Li2MoO4 (Fd-3m): calculated and measured properties

### Lattice constant a
| source | value | notes |
|---|---|---|
| DFT-PBEsol | 8.395 Å | calculated |
| hybrid DFT (HSE06) | 8.433 Å | calculated |
| expt. | 8.434 Å | - |
| expt. | 8.45 Å | powder XRD |